formula  symmetry  system  theory  remark  result  measured
CsCl-type cobalt monosilicide  Pm-3m  +4.5% shear strain between [001] and [110]  r2SCAN meta-GGA  -  density of states within about 0.2 eV of the Fermi level 0.506 states/eV per atom; mean Fermi velocity 2.551 10⁵ m/s; spin polarisation near the Fermi level -65.34 %; largest spin moment on one atom 0.966 μB; energy relative to the unstrained cell 6.744 meV/atom; shear stress 4.661 GPa  -
tin telluride (SnTe)  P6$_3$/mmc  -  DFT (PBEsol)  -  volume 31.6 Å³ per atom  SnTe (Fm-3m): volume 31.55 Å³/atom (diffraction)
Mg$_2$NiZn  Fm-3m  -  PET-OMat-S (machine-learned potential)  -  lowest optical phonon at the zone centre (negative if imaginary) 99.74 cm⁻¹  -
CV$_2$  P-3m1  +3% uniaxial strain along [0001], other dimensions held  GFN1-xTB (tight binding)  -  lowest optical phonon at the zone centre (negative if imaginary) 144.4 cm⁻¹  -
YPdZn$_4$  R3m  -  HSE06 hybrid DFT  without LO-TO splitting  top optical phonon 260 cm⁻¹  -
Sr$_3$OTe$_2$  P-3m1  -  HSE06 hybrid DFT  -  calculated band gap 2.10 eV  -
Ba2TlIO6  R3  on the lattice of Sr2TlIO6  GW (G₀W₀@PBE)  -  calculated smallest direct gap 3.525 eV  -
YTaAs  I4/mmm  -  MS-B86bl  -  energy of formation -0.86 eV per atom  -
V$_5$Cr$_3$  R32  -  vdW-DF3-opt2  -  volume 12.6 Å³ per atom  -
LaTiNO$_2$  I2$_1$2$_1$2$_1$  -  DFT (PBEsol)  without LO-TO splitting  top optical phonon 849 cm⁻¹  -
Zr$_2$VMo  Fm-3m  -  HSE06 hybrid DFT  not the ground state; doubtful  lowest optical phonon at the zone centre (negative if imaginary) 164.0 cm⁻¹  -
Li$_2$SrBr$_4$  C2/m  -  PET-OMAD-S (machine-learned potential)  -  bulk modulus 12 GPa  -
Na$_2$PdPtP$_2$S$_8$  Fmmm  -  DFT (PBEsol)  doubtful  static permittivity 8.4  -
D019 MoRh$_3$  -  -  AM05+SOC  -  density of states within about 0.4 eV of the Fermi level 0.812 states/eV per atom  -
ScInZnSe$_3$  Cmcm  -1% biaxial strain in the (010) plane  DFT (PBEsol)  -  lowest optical phonon at the zone centre (negative if imaginary) 25.37 cm⁻¹  -
AlGa$_3$P$_3$As  Pm  -  r2SCAN meta-GGA  -  transverse speed of sound in a polycrystal 3.638 km/s; elastic Debye temperature 436.0 K  -
Ba$_2$SnPbO$_6$  Fm-3m  -  DFT-LDA  -  shear modulus (Hill average) 90.14 GPa; Young's modulus (Hill average) 221.8 GPa; highest zone-centre vibration of the computed cell 733.3 cm⁻¹; Poisson's ratio (Hill average) 0.230; longitudinal speed of sound in a polycrystal 5.714 km/s; transverse speed of sound in a polycrystal 3.382 km/s  -
ZrMnAu$_4$  C2/m  -  SevenNet-l3i5 (machine-learned potential)  -  lowest optical phonon at the zone centre (negative if imaginary) 57.54 cm⁻¹  -
V$_3$Cr  Fm-3m  on the lattice of V3Mo  r²SCAN+SOC  -  calculated band gap 0.00 eV  -
AuSb  I4/mmm  -  HSEsol  -  calculated band gap 0.00 eV  -
TiPd$_2$  I4/mmm  -  DFT (PBEsol)  without LO-TO splitting  top optical phonon 214 cm⁻¹  -
magnesium metavanadate (MgV$_2$O$_6$)  C2/m  -  r2SCAN meta-GGA  without LO-TO splitting  top optical phonon 1016 cm⁻¹  highest zone-centre phonon 922 cm⁻¹ (monoclinic brannerite-type, powder, 300 K, Raman)
Ni$_5$AuSn$_2$  Amm2  -  MACE-MPA-0 (machine-learned potential)  -  lowest optical phonon at the zone centre (negative if imaginary) 58.65 cm⁻¹  -
CdZn$_2$SSe$_2$  Cm  +1% uniaxial strain along [100]  PET-OMAD-S (machine-learned potential)  -  energy relative to the unstrained cell 0.625 meV/atom; uniaxial stress, positive in tension 0.846 GPa  -